{"formula": "Ti2CoPd2Si4", "sg": "P-3m1", "case": "+1.6% uniaxial strain along [11-20]", "xc": "DFT-r2SCAN", "volume per atom [A^3/atom]": 15.5}
{"formula": "Na2CrO4", "sg": "R-3", "case": "-1% biaxial strain in the (0001) plane", "xc": "DFT-PBEsol", "volume per atom [A^3/atom]": 15.0, "expt.": "unstrained Na2CrO4 (Cmcm): volume 13.84 Å³/atom (diffraction)"}
{"formula": "carbon dioxide", "sg": "P42/mnm", "case": "at 2 GPa", "xc": "DFT (LDA)", "volume per atom [A^3/atom]": 11.1, "expt.": "CO2 (Pa-3) at ambient pressure: volume 14.82 Å³/atom (150 K, diffraction)"}
{"formula": "TiFe3In2", "sg": "P4/mmm", "xc": "DFT-r2SCAN", "remark": "doubtful", "volume per atom [A^3/atom]": 15.7}